Crystal & Symmetry & observed & Functional & Computed smallest direct gap [eV] \\
\hline
monoclinic Al$_{4}$NP$_{2}$As & Cm & - & evGW0@r2SCAN & 1.523 \\
orthorhombic gallium aluminum nitride (Ga$_{2}$AlN$_{3}$) & C222$_{1}$ & Ga2AlN3 (alloy, P63mc): band gap 4.09 eV (film, photoluminescence peak) & HSE06 hybrid DFT & 3.842 \\